{"compound": "TiOCl", "space_group": "Pmmn", "method": "optB88-vdW", "lattice parameter a [angstrom]": 3.251, "unit cell dimension b [angstrom]": 4.005, "unit-cell edge length c [angstrom]": 7.506, "experiment": "a = 3.786, c = 8.045 Å (orthorhombic undistorted, diffraction, on the paper's own axes)"}
{"compound": "tetragonal AuCsBr3 perovskite", "system": "on the r2SCAN+rVV10 structure", "method": "LC-ωPBE", "computed VBM–CBM gap [eV]": 4.51, "experiment": "band gap = 1.6 eV"}
{"compound": "MnPS3", "space_group": "C2/m", "method": "r²SCAN+D3", "remark": "D3 may have made this false; in its own antiferromagnetic order", "net magnetic moment μ [μ_B/atom]": 0.00}
{"compound": "tetragonal Zn3P2", "method": "BLYP", "computed smallest direct band-gap energy Eg,dir [eV]": 0.41, "experiment": "band gap = 1.5 eV (300 K, direct)"}
{"compound": "CrSmO3", "space_group": "Pnma", "method": "r²SCANh", "lattice parameter a [angstrom]": 5.517, "unit cell dimension b [angstrom]": 7.627, "unit-cell edge length c [angstrom]": 5.338, "experiment": "a = 3.812 Å (perovskite, cubic or pseudocubic cell, on the paper's own axes)"}
{"compound": "Na2SiO3", "space_group": "Cmc21", "method": "PBE0", "computed VBM–CBM gap [eV]": 6.45}
{"compound": "rock-salt NaF", "space_group": "Fm-3m", "method": "optB88-vdW", "elastic modulus C33 [GPa]": 111, "elastic modulus C44 [GPa]": 27.6, "elastic modulus C66 [GPa]": 27.6, "experiment": "C44 = 28.99 GPa (NaCl structure, single crystal, 4.2 K, adiabatic)"}
{"compound": "CrCl3", "space_group": "C2/m", "method": "PBE", "lattice parameter a [angstrom]": 6.062, "unit cell dimension b [angstrom]": 10.498, "unit-cell edge length c [angstrom]": 6.995, "β angle [degrees]": 105.70, "experiment": "a = 5.96, b = 10.319, c = 6.116 Å (monoclinic, powder, 293 K, neutron diffraction, on the paper's own axes)"}
{"compound": "Mg7Si4O16H2", "space_group": "C2", "method": "rVV10", "V/N [Å^3/atom]": 9.6, "experiment": "Mg7Si4O16H2 (Pmma): volume = 9.28 Å³/atom (diffraction)"}
{"compound": "orthorhombic SnS", "space_group": "Pnma", "method": "r2SCAN", "longitudinal sound velocity [km s⁻¹]": 3.14, "transverse sound speed cT [km s⁻¹]": 1.91, "Debye characteristic temperature [K]": 208, "experiment": "longitudinal speed of sound = 3715 m/s (ultrasonic pulse echo), transverse speed of sound = 1701 m/s (ultrasonic pulse echo), Debye temperature = 198 K (from elastic constants, ultrasonic pulse echo)"}
{"compound": "cubic Laves phase Ru2La", "method": "revPBE+D3", "formation energy [eV/atom]": -0.07}
{"compound": "Fe5Y3O12", "space_group": "Ia-3d", "method": "HSE06", "V/N [Å^3/atom]": 11.8, "experiment": "volume = 11.85 Å³/atom (diffraction)"}
{"compound": "monoclinic WO2", "method": "PBEsol", "spin moment at the W site [μB]": 0.00}
{"compound": "Mg2GeSe4", "space_group": "Pnma", "system": "on the r2SCAN structure", "method": "mTASK", "computed VBM–CBM gap [eV]": 2.71, "experiment": "band gap = 2.02 eV (orthorhombic, single crystal)"}
{"compound": "ThMn12-type Be12Ti", "method": "r2SCAN", "V/N [Å^3/atom]": 8.6}
{"compound": "zinc-blende GaSb", "space_group": "F-43m", "method": "rVV10", "V/N [Å^3/atom]": 30.5}
{"compound": "Ga2CaO4", "space_group": "Pna21", "method": "PBE", "static k value": 12.3, "experiment": "Ga2CaO4 (phase not stated): static permittivity = 10.6 (ceramic, microwave frequency, sintered at 1275 C)"}
{"compound": "CrP4", "space_group": "C2/c", "method": "PBE+U", "V/N [Å^3/atom]": 16.3}
{"compound": "Li2WO6Te", "space_group": "P21/c", "method": "vdW-DF3-opt2", "formation energy [eV/atom]": -2.03}
{"compound": "hcp Mg", "method": "OFR2", "remark": "without LO-TO splitting", "highest Γ-point phonon frequency [1/cm]": 262, "experiment": "highest zone-centre phonon = 7.23 THz (hcp, 290 K, Γ3+ mode, from force-constant fit to measured phonon data)"}
{"compound": "Sr4V2O21Se6", "space_group": "Fdd2", "method": "revPBE", "remark": "it relaxed far from the starting structure", "formation energy [eV/atom]": -1.66}
{"compound": "chalcopyrite InCuTe2", "method": "PBE0", "computed VBM–CBM gap [eV]": 1.63, "experiment": "band gap = 0.95 eV"}
{"compound": "ferroelectric NbLiO3", "space_group": "R3c", "method": "B3LYP", "computed VBM–CBM gap [eV]": 5.35, "experiment": "band gap = 4.0 eV (approximate value)"}
{"compound": "orthorhombic BaH2", "method": "revPBE+D3", "computed VBM–CBM gap [eV]": 2.87}
{"compound": "CrSc3O6", "space_group": "R-3", "method": "B3LYP", "remark": "in its own antiferromagnetic order", "net magnetic moment μ [μ_B/atom]": 0.00}
{"compound": "V3LiO8", "space_group": "P21/m", "method": "r²SCAN+D3", "formation energy [eV/atom]": -2.50}
{"compound": "BiAgCs2Cl6 double perovskite", "space_group": "Fm-3m", "method": "PBE", "V/N [Å^3/atom]": 32.9, "experiment": "volume = 31.43 Å³/atom (293 K, diffraction)"}
{"compound": "W18O49", "space_group": "P2/m", "method": "revPBE", "formation energy [eV/atom]": -2.00, "experiment": "formation enthalpy = -13800 kJ/mol, or -2.13 eV/atom (monoclinic)"}
{"compound": "wurtzite InN", "space_group": "P63mc", "method": "AM05", "V/N [Å^3/atom]": 15.5, "experiment": "volume = 15.39 Å³/atom (diffraction)"}
{"compound": "Sr", "space_group": "Fm-3m", "method": "r²SCAN+D3", "lattice parameter a [angstrom]": 6.072, "experiment": "a = 6.08 Å (fcc, 298 K)"}
{"compound": "hexagonal ReB2", "space_group": "P63/mmc", "method": "HSE06", "Debye characteristic temperature [K]": 767, "experiment": "Debye temperature = 731 K (hexagonal ReB2 type, 295 K, from elastic constants, resonant ultrasound spectroscopy)"}
{"compound": "PtHg", "space_group": "P4/mmm", "method": "BLYP", "V/N [Å^3/atom]": 19.5, "experiment": "volume = 16.88 Å³/atom (diffraction)"}